ditungsten boride (W$_2$B) (space group I4/mcm), biaxial ε$_∥$ = +0.75%, (110) plane by r2SCAN -> lattice parameter a 5.566 Å, unit-cell parameter c 4.793 Å, ρ 16.93 g/cm³, nearest-neighbor distance averaged over all atoms 2.385 Å, shortest B nearest-neighbour distance 2.379 Å, longest center-to-vertex distance in the B coordination polyhedron 2.398 Å [lab value: unstrained W2B (I4/mcm): a = 5.564, c = 4.74 Å (tabulated value quoted from Samsonov et al.); unstrained W2B (tetragonal, I4/mcm): density 17.09 g/cm³ (theoretical density)]